Calculations on CaHo2Zn3 [P4/mmm, no. 123] with DFT-r2SCAN yield a bulk modulus of 55 GPa.
Calculations on a (103)-oriented surface of tetragonal Fe2B [I4/mcm, no. 140] with DFT-r2SCAN yield a surface energy of 2.9 J/m2.
With r2SCAN, with independent particles, we obtain for Tl3O4 [Fd-3m, no. 227] a film's extinction coefficient k at 365 nm of 0.52 and a film's refractive index n at 365 nm of 1.94.
Calculations on LiCrGeO4 [P4_122, no. 91] (temperature: 300) with Boltzmann equation in r2SCAN (remark: without scattering by spins) yield a mean lattice thermal conductivity in r2SCAN at 300 K of 26.64 W/(m K), a lattice thermal conductivity in its worst direction at 300 K by the Boltzmann equation in r2SCAN of 26.61 W/(m K) and a ratio of the best direction's lattice thermal conductivity to the worst's at 300 K by the Boltzmann equation in r2SCAN of 1.00.
With DFT-r2SCAN, we obtain for CsPbLaF6 [Imm2, no. 44] a volume of 19 Å³/atom.
Calculations on the (100) surface of MgZn2Te3 [Imm2] with DFT-r2SCAN yield a surface energy of 0.3 J/m2.
With perturbation theory (r2SCAN), we obtain for Sr3GeBr2 [Immm] an electronic permittivity, as AMSET was given it of 8.3.
With r2SCAN+U, we obtain for Fe4OF6 [C2/c, no. 15] a formation energy of -2.3 eV/atom.
With DFT-r2SCAN, we obtain for ScHf5Si4 [Amm2, no. 38] a resistivity at 300 K of 50 μΩ cm.
Calculations on PbLa2S4 [I-42d, no. 122] with r2SCAN+rVV10 yield a computed band gap of 2.4 eV.
Calculations on SrTe3O8 [P4_2/m, no. 84] with DFT-r2SCAN yield a volume of 13 Å³/atom. Measurements on it find a volume of 13.15 Å³/atom (295 K, diffraction).
With DD-r2SCANH with spin-orbit coupling, we obtain for Cd2TeSe [P-4m2, no. 115] a computed band gap of 1.4 eV.
With DFT-r2SCAN, we obtain for Hf2Al3 [Fdd2] a formation energy of -0.5 eV/atom.
Calculations on AgAlGeO4 [R3c, no. 161] with DFT-r2SCAN yield a formation energy of -1.9 eV/atom.
Calculations on K2AgAu [Cmcm, no. 63] with DFT-r2SCAN yield a formation energy of -0.2 eV/atom.
With Eliashberg theory (on r2SCAN's linear response, with PBEsol's spin-orbit correction), we obtain for B19 WIr a Sommerfeld coefficient γ in r2SCAN, with any correction for spin-orbit coupling of 4.13 mJ/(mol K²), a superconducting temperature by anisotropic Eliashberg theory in r2SCAN, with any correction for spin-orbit coupling of 1.5 K, an electron-phonon coupling λ in r2SCAN, with any correction for spin-orbit coupling of 0.48, a superconducting temperature by isotropic Eliashberg theory in r2SCAN, with any correction for spin-orbit coupling of 1.1 K, a London penetration depth without defects in r2SCAN, with any correction for spin-orbit coupling of 40 nm and a coherence length without defects in r2SCAN, with any correction for spin-orbit coupling of 504 nm.
With DFT-r2SCAN, we obtain for Sc6Ni2Cd [Immm, no. 71] (wavelength: 210, thickness: 10) a least plasma energy over polarisations of 1.26 eV, a ratio of the second-greatest to the greatest of the three principal plasma energies of 1, a reflectance at 210 nm of 36 %, a plasmonic quality −ε1/ε2 at 210 nm of 0.203, a lightness L* of 76 and a redness a* of 3.
Calculations on Fe3Al2Ge [P-3m1, no. 164] (double counting: fixed, bands: r2scan, kelvin: 600) with r2SCAN+DMFT at 600 K with a fixed double counting, paramagnetic, with an assumed rate for phonons (remark: with mostly assumed scattering) yield a paramagnet's resistivity at 600 K by DMFT of 39 μΩ cm and a paramagnet's Seebeck coefficient at 600 K by DMFT of -41 μV/K.
Calculations on Mg3Bi2Te [C2/m, no. 12] with r2SCAN+rVV10 yield a density of 6.37 g/cm³, an energy above competing phases of 150 meV/atom, a cohesive energy of 2.54 eV/atom and a states at Fermi level of 0.24 per eV per atom.
With AMSET (on r2SCAN's bands), we obtain for Na2Si2S5 [Cmcm, no. 63] a mobility of electrons in the photodiode of 4.6 cm²/(V s) and a mobility of holes in the photodiode of 1.8 cm²/(V s).
Calculations on BaZnBi2 [I4/mmm, no. 139] with r2SCAN+rVV10 yield a magnetic moment of 0.0 μB/atom.
With DFT-r2SCAN, we obtain for Ca2LaRuO6 [Pc] a formation energy of -2.7 eV/atom.
Calculations on Ba4Ta25O40 [P2/m, no. 10] with DFT-r2SCAN yield a volume of 13 Å³/atom.
With r2SCAN+rVV10, we obtain for a (001)-oriented surface of Na13Cd3 [Amm2, no. 38] a surface energy of 0.3 J/m2.